Simulation summary

| Formula | Symmetry | Method | Volume [Å³/atom] | experiment |
|---|---|---|---|---|
| ScGe3As5 | P3m1 | r2SCAN+rVV10 | 23.3 | - |
| AlSi6 | C2/c, No. 15 | r²SCAN | 19.7 | - |
| CrAgIn8 | Cmcm, No. 63 | r²SCAN | 24.1 | - |
| Y2CoNi9 | Immm, No. 71 | r²SCAN | 13.3 | - |
| HfSi6 | Cmcm, No. 63 | r²SCAN | 18.9 | - |
| CaZnSn2 | Cmc21, No. 36 | r²SCAN | 26.7 | - |
| LuPtAu | P-62m, No. 189 | r²SCAN | 19.6 | - |
| Sc2SiSe5 | P-1 | r2SCAN+rVV10 | 28.0 | - |
| Ti2WO6 | Pnnm, No. 58 | r2SCAN+U | 10.9 | - |
| Ba2Fe3IrAs4 | C222, No. 21 | r²SCAN | 21.1 | - |
| Fe3ScRh2O9 | P63/mcm, No. 193 | r2SCAN+U | 11.0 | - |
| PdTe2 | R-3m, No. 166 | r²SCAN | 27.5 | PdTe2 (P-3m1): volume = 23.90 Å³/atom (113 K, diffraction) |
| SrRu2Te5 | P21/c | r2SCAN+rVV10 | 26.8 | - |
| Ni2N3O3F7 | P1, No. 1 | r2SCAN+rVV10 | 11.4 | - |
| W2Fe3Co | R-3m | r²SCAN | 12.7 | - |
| ScVWO7 | P213, No. 198 | r²SCAN | 18.1 | - |
| AgBi2SbO6 | Pc, No. 7 | r2SCAN+rVV10 | 14.3 | - |
| CdGaAsO | P1 | r2SCAN+rVV10 | 18.4 | - |
| Mo5Si2 | P42/mmc, No. 131 | r²SCAN | 14.5 | - |
| GeTeSe | I41/a | r2SCAN+rVV10 | 37.1 | - |
| CuFeSe2 | P-42m, No. 111 | r²SCAN | 20.6 | CuFeSe2 (P-42c): volume = 21.12 Å³/atom (diffraction) |
| ZnAl2GeSe6 | Cc, No. 9 | r2SCAN+rVV10 | 26.7 | - |
| LiFeRh4Ga6 | C2/m, No. 12 | r²SCAN | 13.4 | - |
| SrSn2Se5 | P21/m | r²SCAN | 28.7 | - |